First-principles data

Al8TaNb7O32 (space group No. 3)
functional: r²SCAN
heat of formation: -3.1 eV atom⁻¹

ZnFeO2 (space group Cm)
functional: r2SCAN+U
net magnetic moment μ: 0.0 μ_B/atom

Ni3SnO5 (space group No. 6)
functional: r2SCAN+U+rVV10
maximum local magnetic moment: 1.68 Bohr magnetons
μ_0M_s: 0.00 T
energy change from FM to the most stable non-FM ordering: -101 meV per magnetic atom

MgMo2O7 (space group P-1)
functional: r²SCAN
computed energy gap: 2.7 eV

Au2Sc2SnS4 (space group Pm)
functional: r2SCAN+rVV10
heat of formation: -1.2 eV atom⁻¹

CuBe4O5 (space group No. 115)
functional: r2SCAN+U
computed energy gap: 1.0 eV

W4Zn3 (space group No. 11)
functional: r²SCAN
heat of formation: 0.0 eV atom⁻¹

Mg4V7Tc5O24 (space group No. 146)
functional: r²SCAN
maximum local magnetic moment: 1.51 Bohr magnetons
μ_0M_s: 0.00 T
Fermi-level spin polarization magnitude: 100 %

TiV2C (space group No. 129), double counting: fixed, bands: r2scan, kelvin: 600
functional: r2SCAN+DMFT at 600 K with a fixed double counting, paramagnetic
paramagnetic DMFT band gap: 0.0 eV
m*/m_band (DMFT): 1.23
Sommerfeld parameter γ per f.u. in dynamical mean-field theory (DMFT): 10.4 mJ/(mol K²)
largest screened local moment along one axis from paramagnetic DMFT: 0.27 Bohr magnetons
largest instantaneous local magnetic moment along one axis from DMFT: 1.86 Bohr magnetons

W3CrPt8 (space group Pmmm), double counting: fixed, bands: r2scan, kelvin: 600
functional: r2SCAN+DMFT at 600 K with a fixed double counting, paramagnetic
paramagnetic DMFT band gap: 0.0 eV
DMFT persistent local moment: 2.75 Bohr magnetons
DMFT instantaneous local magnetic moment: 3.22 Bohr magnetons

ZrNbFe2Co2AlSn (space group No. 115)
functional: r2SCAN+rVV10
heat of formation: -0.3 eV atom⁻¹

CrTa7Nb8S8 (space group No. 99), double counting: fixed, bands: pbesol, kelvin: 600
functional: PBEsol+DMFT at 600 K with a fixed double counting
magnetic-ion PDOS normalized to the total DOS at the poorer DMFT gap edge (0 when the gap is absent or determined by a wide band): 0.00 %

Na2NiScO4 (space group No. 2)
functional: r²SCAN
computed energy gap: 0.9 eV

CaSmNiFeO6 (space group No. 7)
functional: HSE06
V/N: 11 Å^3/atom

BaNi2Fe2N4 (space group No. 15)
functional: r²SCAN
V/N: 14 Å^3/atom

CaSc2S4 (space group Pnma)
functional: r²SCAN
mass per unit volume: 2.95 g/cm³
energy relative to competing phases: -4 meV atom⁻¹
E_coh: 5.41 eV atom⁻¹

LiAlGe2As4 (space group No. 82), light: sun, lifetime: 1, gap: HSE06, bands: semilocal
functional: a photovoltaic cell's simulation (drift-diffusion, with HSE06's gap and AMSET on r2SCAN's bands)
PCE under solar illumination: 12.8 %
open-circuit photovoltage under sunlight: 0.61 V
short-circuit photocurrent normalised to incident solar power: 280 mA/W
FF under sunlight: 75 %

calcio-olivine (dicalcium silicate)
functional: r²SCAN
mass per unit volume: 2.98 g/cm³
energy relative to competing phases: -24 meV atom⁻¹
E_coh: 6.21 eV atom⁻¹
measured: density = 2.969 g/cm³ (olivine, X-ray cell)

NiPd6Cu7 (space group No. 148)
functional: r²SCAN
V/N: 13 Å^3/atom

WMo2N3 (space group No. 193)
functional: r²SCAN
V/N: 10 Å^3/atom

Bi2O3 (space group Pnma)
functional: r²SCAN
V/N: 15 Å^3/atom
measured: Bi2O3 (P-421c): volume = 16.91 Å³/atom (diffraction)

Mn3CoRu4 (space group No. 194)
functional: r²SCAN
maximum local magnetic moment: 3.39 Bohr magnetons
μ_0M_s: 0.00 T
Fermi-level spin polarization magnitude: 0.00 %
energy change from FM to the most stable non-FM ordering: -195 meV per magnetic atom

Ti2WO6 (space group Pnnm)
functional: r2SCAN+U
computed direct band gap: 1.12 eV

Rb2CoO3 (space group Cmce)
functional: r²SCAN
maximum local magnetic moment: 2.75 Bohr magnetons
μ_0M_s: 0.00 T
energy change from FM to the most stable non-FM ordering: -311 meV per magnetic atom

KFeO2 (space group P212121)
functional: r2SCAN+U
compression modulus: 58 GPa

GaHfSbO6 (space group No. 30)
functional: r2SCAN+rVV10
net magnetic moment μ: 0.0 μ_B/atom

Sr2GeO3 (space group No. 14)
functional: r²SCAN
heat of formation: -2.6 eV atom⁻¹

Mn2SiO4 (manganese orthosilicate) (space group No. 122)
functional: r2SCAN+U
shear modulus of elasticity: 28 GPa
tensile modulus: 76 GPa
measured: Mn2SiO4 (olivine, Pnma): shear modulus = 54.6 GPa (single crystal, 298 K, Hill average of single-crystal constants, resonance)

Ag3BiCl7 (space group No. 8)
functional: rev-vdW-DF2
V/N: 27 Å^3/atom

LiBe2AlO4 (space group No. 156)
functional: HSE06
computed energy gap: 9.0 eV

Y5ScFe12Os6B12 (space group No. 166)
functional: r²SCAN
net magnetic moment μ: 0.0 μ_B/atom

Co2Si (space group I4/mcm)
functional: r²SCAN
shear modulus of elasticity: 98 GPa
tensile modulus: 255 GPa
measured: Co2Si (Pnma): Young's modulus = 150 GPa